DFT results

Q: What does GGA-PBE give for monoclinic AlGa₃P₂As₂ (space group Pm, No. 6) ((001)-plane biaxial strain: +1.6%)?
A: The lattice constant a is 5.703 Å, the lattice constant b is 4.040 Å, the lattice constant c is 7.900 Å, the density is 4.087 g/cm³, the mean distance to the nearest neighbour is 2.418 Å and the shortest distance from P to its first shell of neighbours is 2.389 Å.

Task: estimate the GGA-PBEsol result for monoclinic Ga₃In₃NAs₅ (space group Pm, No. 6) (+1.6% [001] uniaxial strain).
Answer: longest distance from N to its first shell of neighbours 2.307 Å and mean transverse strain -0.326 %

Q: What does PET-OMat-S+D3(BJ) (machine-learned potential) give for orthorhombic TiSi₂O₆ (space group C222, No. 21) (-2% [100] uniaxial strain)?
A: The energy relative to the unstrained cell is 1.918 meV/atom and the uniaxial stress, positive in tension is -1.832 GPa.

Q: What does GGA-PBE give for cubic TlSc₃ (space group Pm-3m, No. 221)?
A: The bulk modulus is 60 GPa.

Task: estimate the GGA-PBE result for cubic AgLi₂Sb (space group Fm-3m, No. 225).
Answer: density of states within about 0.2 eV of the Fermi level 0.278 states/eV per atom and mean Fermi velocity 6.635 10⁵ m/s

Q: What does GGA-PBE give for rhombohedral Cd₅LiO₃F₅ (space group R3m, No. 160) ((0001)-plane biaxial strain: -1%)?
A: The calculated band gap is 0.9 eV.

Experimentally, PbS (Fm-3m) has a volume of 25.86 Å³/atom (120 K, diffraction).
Task: estimate the r²SCAN+rVV10 result for PbS (space group P63mc).
Answer: volume 27 Å³/atom

Q: What does GGA-PBE give for a 2D slab of bismuth telluride?
A: The lattice constant a is 4.427 Å, the mean distance to the nearest neighbour is 3.123 Å and the height between the outermost atoms is 7.572 Å.

Q: What does GGA-PBEsol give for Fe3CoB4 (space group Pm) (-2.4% uniaxial strain along [010])?
A: The density of states within about 0.2 eV of the Fermi level is 0.669 states/eV per atom, the spin polarisation near the Fermi level is -72.00 %, the largest spin moment on one atom is 1.235 μB, the energy relative to the unstrained cell is 3.845 meV/atom and the uniaxial stress, positive in tension is -7.029 GPa.

Task: estimate the LDA result for monoclinic MoWS₂Se₂ (space group Pm, No. 6) ((001)-plane biaxial strain: -3%).
Answer: hole mass (harmonic mean over directions) 0.961 m_e

Q: What does r²SCAN give for orthorhombic TiHfSr₂O₆ (space group Pmm2, No. 25) ((010)-plane biaxial strain: +3%)?
A: The lattice constant a is 4.147 Å, the lattice constant b is 7.837 Å, the lattice constant c is 4.179 Å, the density is 6.084 g/cm³, the mean distance to the nearest neighbour is 2.100 Å and the shortest distance from Ti to its first shell of neighbours is 1.814 Å.

Task: estimate the MACE-MPA-0+D3(BJ) (machine-learned potential) result for monoclinic Al₃GaZn₂O₈ (space group Cm, No. 8) ((001)-plane biaxial strain: +0.75%).
Answer: volume 10 Å³/atom